First-principles data

| compound | space group | case | functional | remark | result | experiment |
|---|---|---|---|---|---|---|
| HgZn3Te4 | Pmm2, #25 | - | r2SCAN | - | harmonic average of the effective mass of holes over crystal directions 0.198 m0 | - |
| RbKBaSrI6 | R3, #146 | - | MACE-MPA-0 (machine-learned potential) | - | formation energy from the elements -1.80 eV atom⁻¹ | - |
| chalcopyrite AuInTe2 | - | - | PBEsol | - | Voigt–Reuss–Hill shear modulus 15.88 GPa; VRH-averaged elastic modulus E 43.11 GPa; elastic stiffness coefficient c11 63.02 GPa; elastic stiffness coefficient c12 44.01 GPa; elastic stiffness coefficient c13 44.18 GPa; elastic stiffness coefficient c33 62.48 GPa | - |
| LiCo2GaSe4 | I-42m, #121 | - | PBEsol+U | - | electron effective mass m* 1.84 m0 | - |
| BaSi2 | P63mc | - | HSE06 | - | theoretical E_gap 0.00 eV | BaSi2 (phase not stated): band gap 1.3 eV (approximate value) |
| Nb3Mo3RuCu | Pmm2, #25 | - | r2SCAN | - | mean atomic volume 15.8 Å³/atom | - |
| tetragonal perovskite lead titanate | - | +1.5% biaxial strain in the (110) plane | MACE-MPA-0 (machine-learned potential) | doubtful: it relaxed to a cell whose proportions differ from the given one's by over 8% | strain energy per atom 3.311 meV atom⁻¹; average in-plane stress (tensile positive) 2.414 GPa | - |
| beta-magnesium silicide | - | - | vdW-DF2 | - | mean atomic volume 21.8 Å³/atom | volume 21.34 Å³/atom (diffraction) |